First-principles data

[r²SCAN] monoclinic Sr3Nb2As4 [P21/c]: formation energy = -1.05 eV/atom
[r²SCAN] monoclinic BaCaPtAs2 [C2/m]: formation energy = -1.16 eV/atom
[r²SCAN] hexagonal Ti2Pb(11-20) surface [P63/mmc]: surface energy = 1.17 J/m2
[r²SCAN] monoclinic CdGa2O2 [C2/m]: formation energy = -1.33 eV/atom
[r2SCAN+U] NaFe4In2SbO12 [Pmma]: lead of parallel spins over the best other order = -204 meV per magnetic atom
[r2SCAN+rVV10] monoclinic Co2NbTe6 [C2/m]: volume = 23.9 Å³/atom
[r²SCAN] CsBaBi [F-43m]: electronic permittivity by r2SCAN = 6.22
[r²SCAN] Bi2CrMoO6 [R3]: bulk modulus = 125 GPa
[r2SCAN+U] RbBaNiIrO6 [R-3m]: bulk modulus = 99 GPa
[r2SCAN+rVV10] monoclinic FeSc2Te4 [C2/m]: largest atomic moment = 3.36 μB, magnetisation = 0.00 T, size of the spin polarisation at Fermi level = 0.00 %, lead of parallel spins over the best other order = -34.8 meV per magnetic atom
[GGA-PBEsol] Ti9Mn9Al2 [P42/m]: volume = 13.0 Å³/atom
[DD-r2SCANH with spin-orbit coupling] orthorhombic thallium lead iodide [Cmcm]: excess of the least direct gap over the band gap by DD-r2SCANH = 0.00 eV
[r2SCAN+rVV10] trigonal ErY3Cu4Ge4 [P3m1], without spin polarization: shear modulus = 53.5 GPa, Young's modulus = 134 GPa
[r²SCAN] tetragonal Ca2CuSe3 [P4/nmm]: density = 4.22 g/cm³, energy above competing phases = 89 meV/atom, cohesive energy = 4.14 eV/atom, states at Fermi level = 0.44 per eV per atom
[r²SCAN] cubic BN2 [Pa-3]: calculated band gap = 0.00 eV
[r²SCAN] Ga7Ge2 [I4/mmm]: volume = 19.9 Å³/atom
[r²SCAN] monoclinic triphosphorus pentanitride [P21/c]: bulk modulus = 89 GPa; vs lab value: P3N5 (Imm2): bulk modulus = 116 GPa (powder, synchrotron XRD in a diamond anvil cell to 32.6 GPa)
[r²SCAN] orthorhombic ScTa6Ge [Pmmn]: density = 13.59 g/cm³, energy above competing phases = 44 meV/atom, cohesive energy = 7.17 eV/atom, states at Fermi level = 1.02 per eV per atom
[r²SCAN] Lu2Zn2O5 [Pc]: calculated band gap = 2.11 eV
[r2SCAN+rVV10] orthorhombic lead chromate(011) surface [Pnma], without spin polarization: surface energy = 0.42 J/m2
[PBEsol+DMFT at 600 K with a fixed double counting] rhombohedral Zr2Nb4Mn7 [R-3m], double counting: fixed, bands: pbesol, kelvin: 600: magnetic ions' share of the states at the poorer edge of the gap by DMFT, taken as 0 if there is no gap or a wide band sets it = 0.00 %
[r²SCAN] tetragonal MnBe3 [P-4m2]: net magnetic moment = 0.00 μB/atom
[r²SCAN] orthorhombic Si3B3P3H16 [I212121]: volume = 41.5 Å³/atom
[r²SCAN] orthorhombic Mn2Co3Ga [Cmmm]: largest atomic moment = 3.30 μB, magnetisation = 0.00 T, size of the spin polarisation at Fermi level = 0.00 %, lead of parallel spins over the best other order = -9 meV per magnetic atom